Calculated properties

| crystal | space group | case | theory | E_form [eV/atom] | measured |
|---|---|---|---|---|---|
| D022-Mn3Ge | I4/mmm | - | DFT (r2SCAN) | -0.1 | - |
| K4FeTe3 | P2_13 | - | DFT (r2SCAN) | -1.0 | - |
| CuMn4SbTe3 | Cm | - | r²SCAN+rVV10 | -0.3 | - |
| tantalum(V) nitride | Cmcm | - | hybrid DFT (HSE06) | -1.1 | formation enthalpy = -849.8 kJ/mol (powder, high-temperature oxide melt drop solution calorimetry) |
| TiCu4As2P2 | R-3m | - | r²SCAN+rVV10 | -0.3 | - |
| V2AuGe | P4/mmm | - | DFT (r2SCAN) | -0.2 | - |
| TlMgGaF6 | Imma | - | DFT (r2SCAN) | -3.0 | - |
| CaAuAlO4 | P212121 | - | DFT (r2SCAN) | -2.2 | - |
| ScIn5S4 | Pnnm | - | r²SCAN+rVV10 | -0.8 | - |
| Sc2ZrSiP2S12 | P-1 | - | r²SCAN+rVV10 | -1.1 | - |
| BaSrGa2Se5 | Pbca | - | DFT (r2SCAN) | -1.5 | - |
| Zn2Sn2As3P | P1 | - | r²SCAN+rVV10 | -0.3 | - |
| CuInAlTe4 | P21/m | - | r²SCAN+rVV10 | -0.4 | - |
| ScSn | Cmcm | no spin | DFT (r2SCAN) | -0.7 | - |
| NbCo2 | I4/mmm | - | r²SCAN+rVV10 | 0.0 | NbCo2 (Fd-3m): formation enthalpy = -13.7 kcal/mol (298 K) |
| Pt2In2Te5 | P63/mmc | - | r²SCAN+rVV10 | -0.4 | - |
| In3C | P-3 | - | DFT (r2SCAN) | 0.1 | - |
| Hf2SiN4 | Pca21 | - | DFT (r2SCAN) | -1.7 | - |
| TiNiGe | R3m | - | DFT (r2SCAN) | -0.7 | - |
| SmPtGeBr7 | Cmc21 | - | r²SCAN+rVV10 | -1.1 | - |
| ZnAl2SiN4 | Cmc2_1 | without spin polarization | DFT (r2SCAN) | -1.3 | - |
| LaBiZnO4 | Pnma | without spin polarization | r²SCAN+rVV10 | -2.2 | - |
| GeSi2O2 | P2221 | - | DFT (r2SCAN) | -1.7 | - |
| Ta2MoN | P2_1/c | - | DFT (r2SCAN) | -0.7 | - |